[PET-OMat-S (machine-learned potential)] CuSi2 (I4/mcm, No. 140) (remark: without LO-TO splitting): highest phonon wavenumber at q = 0 (without LO–TO splitting) = 304 cm-1
[PET-OMat-S (machine-learned potential)] MgAlB2C2 (Pmm2, No. 25) (remark: without LO-TO splitting): highest phonon wavenumber at q = 0 (without LO–TO splitting) = 1286 cm-1
[MACE-MPA-0 (machine-learned potential)] vacancy-ordered double perovskite Cs2PdI6, +1% uniaxial strain along [110] (remark: without LO-TO splitting): highest phonon wavenumber at q = 0 (without LO–TO splitting) = 183 cm-1
[DFT-PBEsol] LiCaBi (F-43m, No. 216) (remark: without LO-TO splitting): highest phonon wavenumber at q = 0 (without LO–TO splitting) = 254 cm-1
[SevenNet-0 (machine-learned potential)] ordered HgSe0.5Te0.5 (P3m1, No. 156), +1% uniaxial strain along [11-20] (remark: without LO-TO splitting): highest phonon wavenumber at q = 0 (without LO–TO splitting) = 143 cm-1
[PET-MAD-S 1.6 (machine-learned potential)] A15 Ti3Ir (Pm-3n), -1.6% uniaxial strain along [111] (remark: without LO-TO splitting): highest phonon wavenumber at q = 0 (without LO–TO splitting) = 315 cm-1
[Tersoff (force field)] SC16 gallium monoarsenide (Pa-3, No. 205), at 2 GPa (remark: doubtful: the result may have an error that comes from the set-up or the analysis; without LO-TO splitting): highest phonon wavenumber at q = 0 (without LO–TO splitting) = 400 cm-1; vs measured: GaAs (F-43m) at ambient pressure: highest zone-centre phonon 269 cm⁻¹ (far-infrared ellipsometry)
[DFT-PBE] silver aluminum ditelluride (P-3m1, No. 164), +1.5% biaxial strain in the (0001) plane (remark: without LO-TO splitting): highest phonon wavenumber at q = 0 (without LO–TO splitting) = 257 cm-1